Calculated properties

With HSE03, we obtain for a sheet of BAs [P63/mmc] (3 layers) a theoretical smallest direct gap of 0.273 eV. Experiment gives bulk BAs (zinc blende, F-43m) a smallest direct gap of 4.12 eV (300 K, spectroscopic ellipsometry).

With DFT (LDA), we obtain for a (100)-oriented WGeSi surface [Cmcm] (t$_{film}$ = 4.6 Å) a theoretical band gap of 0.00 eV.

With HSEsol, we obtain for GaAlN$_2$ [R3m] a theoretical smallest direct gap of 3.949 eV.

Calculations on a (10$\bar{1}$0)-oriented slab of CaLi$_2$ (thickness ≈ 11 Å, Sr substituted for the outermost Ca) with BLYP yield a theoretical band gap of 0.00 eV.

With DFT-PBE, we obtain for a (010)-oriented Fe$_3$Ni$_2$ surface [Fmmm] (t$_{film}$ = 5.7 Å) a magnetic moment of 1.94 μB/atom.

Calculations on a neutral vacant silicon site in SiO$_2$ (silica) [Ima2] (periodic cell with 36 atoms) with HSE06@PBE yield a theoretical widest gap near the Fermi level of 3.648 eV, a theoretical gap between filled and empty levels of 1.041 eV, a net spin moment of the cell of 4 μB and a largest spin moment on one atom of 0.545 μB. In experiments on undoped SiO2 (hexagonal, P3121), the band gap is 8.9 eV (direct).

Calculations on Fe$_2$CoAl [P4/mmm] with DFT-PBE yield a magnetic moment of 1.44 μB/atom.

With PBE+D3, we obtain for a (010)-oriented Li$_2$Ga$_2$Se$_3$S surface [Cm] (t$_{film}$ = 3.9 Å) a theoretical smallest direct gap of 2.811 eV.

With DFT-PBE, we obtain for a neutral nickel interstitial in Ni (nickel) [I4/mmm] (27-atom supercell at +1.5% (001) epitaxial strain) a largest shift of a host atom of 0.352 Å.

Calculations on Ga$_5$AlN$_4$P$_2$ [Cm] with PET-MAD-S 1.6+D3(BJ) (machine-learned potential) yield a formation energy of -0.56 eV/atom.

Calculations on a two-dimensional (2D) nanosheet of Sb$_4$SeS$_5$ with HSE03 (remark: doubtful) yield an electron affinity of 4.49 eV.

With GFN1-xTB (tight binding), we obtain for a neutral vacant molybdenum site (next to 4 S and 2 Se) in Mo$_2$S$_3$Se [Pm] (periodic cell with 36 atoms) (remark: doubtful: it relaxed to a cell whose proportions differ from the given one's by over 8%) a theoretical widest gap near the Fermi level of 0.460 eV and a theoretical gap between filled and empty levels of 0.142 eV. In the lab, Mo2S3Se (alloy, P63/mmc) shows an optical gap of 1.79 eV (1 layer, photoluminescence).

With DFT (LDA), we obtain for a two-dimensional (2D) nanosheet of ZrTe$_2$ (zirconium ditelluride) [P$\bar{3}$m1] (1L) a density of states within about 0.2 eV of the Fermi level of 0.344 states/eV per atom.

Calculations on a silicon substitutional on phosphorus (site 2 of 4) in Ca$_2$SnP$_2$Cl$_2$ [Pm] (dopant: Si, 12.5%) with DFT-PBEsol (remark: doubtful) yield a net spin moment of the cell of 0.336 μB and a largest spin moment on one atom of 0.066 μB.

With PET-OMAD-S+D3(BJ) (machine-learned potential), we obtain for InAl$_4$P$_5$ [R3m] a formation energy of -0.42 eV/atom.

Calculations on a lead substitutional on zirconium in HfZrN$_2$ [P$\bar{1}$] (1 of 8 replaced) with PET-OMat-S (machine-learned potential) yield a substitution energy of 6.46 eV.

With PBE+D3(BJ), we obtain for stibioclaudetite (SbAsO$_3$) an energy of mixing from As2O3 and Sb2O3 in the P21/c structure of -25.93 meV/atom.

Calculations on the (110) surface of NbP (niobium phosphide) [I4$_1$md] (t$_{film}$ = 5.9 Å) with DFT-PBEsol yield a work function of 3.87 eV.

Calculations on a (111)-oriented CoCu$_2$ surface [Fm$\bar{3}$m] (t$_{film}$ = 6.4 Å) with DFT-PBEsol (remark: doubtful: it includes the strain energy of another functional's geometry) yield a surface energy of 1.09 J/m2.

With BLYP, we obtain for a hafnium substitutional on tantalum in TaNbO$_5$ [P2/m] (1 of 4 replaced) (remark: doubtful: it includes the strain energy of another functional's geometry) a substitution energy of 0.21 eV.

Calculations on a (110)-oriented Cs$_2$BrI surface [P4/mmm] (t$_{film}$ = 6.2 Å) with DFT-PBE (remark: doubtful: it includes the strain energy of another functional's geometry) yield a surface energy of 0.12 J/m2.

Calculations on Zn substituting for Al in ScAlO3 [R32] (1 in 8) with PBEsol+U yield a net spin moment of the cell of 0.991 μB and a largest spin moment on one atom of 0.099 μB.

With PW91, we obtain for a (100)-oriented monoclinic gallium(III) oxide surface (t$_{film}$ = 17.9 Å) an ionization potential of 7.05 eV.

With DFT (LDA), we obtain for Al substituting for Ge in alpha-quartz GeO2 [P3221] (16.7% Al) a lattice constant a of 4.937 Å, a lattice constant c of 5.617 Å, a mean distance from the doped site to its 4 nearest neighbours of 1.751 Å and a change in volume per atom of 0.683 %.